Calculated properties

## CuCrO2 (R-3m)
optB86b-vdW results
volume: 10.8 Å³/atom
expt.: volume 10.91 Å³/atom (diffraction)

## copper(II) metaarsenite (P42/mbc)
DFT-r2SCAN results
E_f: -1.13 eV atom⁻¹

## CoPS3 (C2/m)
revTPSS results
remark: it relaxed far from the starting structure
E_f: -0.24 eV atom⁻¹

## marcasite-type ruthenium diphosphide (Pnnm)
DFT-r2SCAN results
volume: 14.6 Å³/atom
expt.: volume 14.42 Å³/atom (diffraction)